Q: What does PW91 give for RhTe (P63/mmc)?
A: The density of electronic states g(E) within roughly 0.2 eV on either side of the Fermi level is 0.612 states/eV per atom and the Fermi velocity averaged over the Fermi surface is 5.140 10⁵ m/s.

Task: estimate the PBEsol+SOC result for fcc Ir (under uniaxial strain of +3.6% in the [001] direction, other dimensions fixed).
Answer: density of electronic states g(E) within roughly 0.2 eV on either side of the Fermi level 0.984 states/eV per atom, Fermi velocity averaged over the Fermi surface 6.920 10⁵ m/s, elastic strain energy 32.81 meV per atom and σ (uniaxial, tension positive) 20.09 GPa

Q: What does BLYP give for hexagonal MoWC2 (P-6m2)?
A: The density of electronic states g(E) within roughly 0.2 eV on either side of the Fermi level is 0.190 states/eV per atom.

Task: estimate the WC result for NaHg2 (P6/mmm).
Answer: density of electronic states g(E) within roughly 0.2 eV on either side of the Fermi level 0.313 states/eV per atom and Fermi velocity averaged over the Fermi surface 9.971 10⁵ m/s

Task: estimate the r2SCAN result for hcp Hf ([0001], [11-20] shear strain component = +1.5%).
Answer: density of electronic states g(E) within roughly 0.2 eV on either side of the Fermi level 0.669 states/eV per atom, Fermi velocity averaged over the Fermi surface 4.549 10⁵ m/s, polarization-averaged intraband plasma energy 4.276 eV, orientationally averaged ρλ figure of merit 14.05 10⁻¹⁶ Ω m², elastic strain energy 1.003 meV per atom and shearing stress 0.940 GPa

Task: estimate the PBEsol result for hexagonal Zr2TiN (P63/mmc) (using the Zr2InN cell parameters).
Answer: density of electronic states g(E) within roughly 0.2 eV on either side of the Fermi level 0.947 states/eV per atom

Q: What does TPSS give for orthorhombic TiNbCN (Pmm2)?
A: The density of electronic states g(E) within roughly 0.2 eV on either side of the Fermi level is 0.761 states/eV per atom and the Fermi velocity averaged over the Fermi surface is 2.559 10⁵ m/s.

Q: What does r2SCAN give for HfNbN (P3m1)?
A: The density of electronic states g(E) within roughly 0.2 eV on either side of the Fermi level is 0.219 states/eV per atom, the Fermi velocity averaged over the Fermi surface is 4.053 10⁵ m/s, the Hill-averaged shear modulus GH is 122.4 GPa, the VRH Young's modulus is 310.8 GPa, the elastic modulus C11 is 405.9 GPa and the elastic modulus C12 is 143.0 GPa.

Q: What does PBE+D3(BJ) give for hexagonal SrMgSi (P-6m2)?
A: The density of electronic states g(E) within roughly 0.2 eV on either side of the Fermi level is 0.508 states/eV per atom and the Fermi velocity averaged over the Fermi surface is 2.783 10⁵ m/s.

Task: estimate the r2SCAN result for trigonal TiWN (P3m1) (using the TiWC cell parameters).
Answer: density of electronic states g(E) within roughly 0.2 eV on either side of the Fermi level 0.449 states/eV per atom, Fermi velocity averaged over the Fermi surface 5.247 10⁵ m/s, polarization-averaged intraband plasma energy 5.447 eV, intraband plasma frequency ωp (E ∥ ab) 5.279 eV, ħω_p,c 5.768 eV and orientationally averaged ρλ figure of merit 9.776 10⁻¹⁶ Ω m²

Task: estimate the r2SCAN result for γ-TiAl (P4/mmm) (-1.5% biaxial strain in the (001) plane).
Answer: density of electronic states g(E) within roughly 0.2 eV on either side of the Fermi level 0.803 states/eV per atom, Fermi velocity averaged over the Fermi surface 4.083 10⁵ m/s, polarization-averaged intraband plasma energy 5.124 eV, intraband plasma frequency ωp (E ∥ ab) 5.351 eV, ħω_p,c 4.639 eV and orientationally averaged ρλ figure of merit 8.877 10⁻¹⁶ Ω m²

Task: estimate the LDA result for LaRu2Si2 (I4/mmm).
Answer: density of electronic states g(E) within roughly 0.2 eV on either side of the Fermi level 0.426 states/eV per atom

Task: estimate the PBEsol result for alpha-Ti (P63/mmc).
Answer: density of electronic states g(E) within roughly 0.2 eV on either side of the Fermi level 1.064 states/eV per atom, Fermi velocity averaged over the Fermi surface 2.761 10⁵ m/s, polarization-averaged intraband plasma energy 3.942 eV, intraband plasma frequency ωp (E ∥ ab) 3.909 eV, ħω_p,c 4.008 eV and orientationally averaged ρλ figure of merit 11.40 10⁻¹⁶ Ω m²
As measured, Ti (P63/mmc) has a plasma energy of 2.52 eV (Drude fit by eye to infrared optical constants).

Task: estimate the PBEsol result for orthorhombic WMo (Cmmm).
Answer: density of electronic states g(E) within roughly 0.2 eV on either side of the Fermi level 0.543 states/eV per atom, Fermi velocity averaged over the Fermi surface 7.824 10⁵ m/s, polarization-averaged intraband plasma energy 8.131 eV and orientationally averaged ρλ figure of merit 6.928 10⁻¹⁶ Ω m²

Q: What does RPBE give for tetragonal NbTa2C3 (I4/mmm) (using the ZrTa2C3 cell parameters)?
A: The density of electronic states g(E) within roughly 0.2 eV on either side of the Fermi level is 0.308 states/eV per atom.

Task: estimate the PBEsol result for cubic V3Si (at 12 gigapascals).
Answer: density of electronic states g(E) within roughly 0.2 eV on either side of the Fermi level 1.432 states/eV per atom

Task: estimate the LDA result for tetragonal ZrS (P4/nmm) ([100], [001] shear strain component = +6.75%).
Answer: density of electronic states g(E) within roughly 0.2 eV on either side of the Fermi level 0.650 states/eV per atom

Task: estimate the PBEsol result for cubic Rb (Im-3m).
Answer: density of electronic states g(E) within roughly 0.2 eV on either side of the Fermi level 0.892 states/eV per atom, Fermi velocity averaged over the Fermi surface 7.289 10⁵ m/s, polarization-averaged intraband plasma energy 3.814 eV and orientationally averaged ρλ figure of merit 24.71 10⁻¹⁶ Ω m²
Experiment gives Rb (Im-3m) a plasma energy of 3.65 eV (from optical plasma edge, core polarisation neglected).

Task: estimate the PBE result for Ni3Si (Pm-3m) (+1.6% uniaxial strain along [111]) (remark: doubtful).
Answer: density of electronic states g(E) within roughly 0.2 eV on either side of the Fermi level 0.482 states/eV per atom

Q: What does WC+SOC give for α-Sn (biaxial ε∥ = +2.4%, (111) plane)?
A: The density of electronic states g(E) within roughly 0.2 eV on either side of the Fermi level is 0.100 states/eV per atom.

Q: What does PBE give for hcp Ag (P63/mmc)?
A: The density of electronic states g(E) within roughly 0.2 eV on either side of the Fermi level is 0.276 states/eV per atom and the Fermi velocity averaged over the Fermi surface is 13.00 10⁵ m/s.

Q: What does PBEsol give for rock-salt TaC (Fm-3m) (at 7.5 GPa)?
A: The density of electronic states g(E) within roughly 0.2 eV on either side of the Fermi level is 0.304 states/eV per atom, the Fermi velocity averaged over the Fermi surface is 9.810 10⁵ m/s, the Hill-averaged shear modulus GH is 243.8 GPa, the VRH Young's modulus is 601.9 GPa, the elastic modulus C11 is 852.2 GPa and the elastic modulus C12 is 140.9 GPa.
Measurements on TaC (B1, Fm-3m) at ambient pressure find a C11 of 595 GPa (single crystal, ultrasonics) and a C12 of 150 GPa (single crystal, neutron data). Measurements on TaC (Fm-3m) at ambient pressure find a shear modulus of 216 GPa (room-temperature experiment of Brown et al. 1966) and a Young's modulus of 560 GPa.

Q: What does PBEsol give for trigonal TaMoC2 (P-3m1)?
A: The density of electronic states g(E) within roughly 0.2 eV on either side of the Fermi level is 0.554 states/eV per atom, the Fermi velocity averaged over the Fermi surface is 3.977 10⁵ m/s, the Hill-averaged shear modulus GH is 203.0 GPa, the VRH Young's modulus is 506.5 GPa, the elastic modulus C11 is 539.0 GPa and the elastic modulus C12 is 144.8 GPa.

Task: estimate the PBEsol result for tetragonal TiPt2Al (P4mm).
Answer: density of electronic states g(E) within roughly 0.2 eV on either side of the Fermi level 0.516 states/eV per atom, Fermi velocity averaged over the Fermi surface 3.117 10⁵ m/s, Hill-averaged shear modulus GH 46.89 GPa, VRH Young's modulus 129.4 GPa, elastic modulus C11 202.1 GPa and elastic modulus C12 189.8 GPa

Task: estimate the PBEsol result for WC-type MoP (at 6 gigapascals).
Answer: density of electronic states g(E) within roughly 0.2 eV on either side of the Fermi level 0.366 states/eV per atom, Fermi velocity averaged over the Fermi surface 6.531 10⁵ m/s, Hill-averaged shear modulus GH 155.3 GPa, VRH Young's modulus 389.6 GPa, elastic modulus C11 398.7 GPa and elastic modulus C12 152.9 GPa

Task: estimate the PBE result for B2 MgPd.
Answer: density of electronic states g(E) within roughly 0.2 eV on either side of the Fermi level 0.428 states/eV per atom, polarization-averaged intraband plasma energy 7.626 eV and orientationally averaged ρλ figure of merit 7.973 10⁻¹⁶ Ω m²

Q: What does PBE give for TaZr2C2N (P3m1)?
A: The density of electronic states g(E) within roughly 0.2 eV on either side of the Fermi level is 0.297 states/eV per atom.

Q: What does PBE give for tetragonal Ti2NbCN2 (I4mm)?
A: The density of electronic states g(E) within roughly 0.2 eV on either side of the Fermi level is 0.328 states/eV per atom.

Q: What does PBEsol give for HfTiCN (P3m1) (on the lattice of HfMoCN)?
A: The density of electronic states g(E) within roughly 0.2 eV on either side of the Fermi level is 0.631 states/eV per atom, the Fermi velocity averaged over the Fermi surface is 3.065 10⁵ m/s, the polarization-averaged intraband plasma energy is 4.130 eV, the intraband plasma frequency ωp (E ∥ ab) is 3.889 eV, the ħω_p,c is 4.574 eV and the orientationally averaged ρλ figure of merit is 10.07 10⁻¹⁶ Ω m².

Task: estimate the PBEsol result for Si5Sn (R32).
Answer: density of electronic states g(E) within roughly 0.2 eV on either side of the Fermi level 0.428 states/eV per atom, polarization-averaged intraband plasma energy 8.855 eV, intraband plasma frequency ωp (E ∥ ab) 7.842 eV, ħω_p,c 10.60 eV, orientationally averaged ρλ figure of merit 7.452 10⁻¹⁶ Ω m² and (ρλ)_ab 9.079 10⁻¹⁶ Ω m²

Q: What does PBE give for rock-salt ZrC?
A: The density of electronic states g(E) within roughly 0.2 eV on either side of the Fermi level is 0.154 states/eV per atom, the Fermi velocity averaged over the Fermi surface is 5.610 10⁵ m/s, the Hill-averaged shear modulus GH is 163.7 GPa, the VRH Young's modulus is 394.6 GPa, the elastic modulus C11 is 462.5 GPa and the elastic modulus C12 is 103.3 GPa.
In the lab, ZrC (Fm-3m) shows a shear modulus of 170 GPa (cubic, polycrystal, 293 K), a Young's modulus of 407 GPa (cubic, polycrystal, 293 K), a C11 of 472 GPa (cubic, single crystal, 298 K) and a C12 of 98.7 GPa (rock salt, single crystal).

Task: estimate the r2SCAN result for tetragonal In (I4/mmm) (biaxial ε∥ = +1%, (110) plane).
Answer: density of electronic states g(E) within roughly 0.2 eV on either side of the Fermi level 0.405 states/eV per atom, Fermi velocity averaged over the Fermi surface 16.18 10⁵ m/s, polarization-averaged intraband plasma energy 10.73 eV, orientationally averaged ρλ figure of merit 7.281 10⁻¹⁶ Ω m² and half-trace of the in-plane stress tensor (compression negative) -0.289 GPa
Measurements on unstrained In (I4/mmm) find a plasma energy of 10.9 eV (unrestricted Drude plus two-Lorentz fit).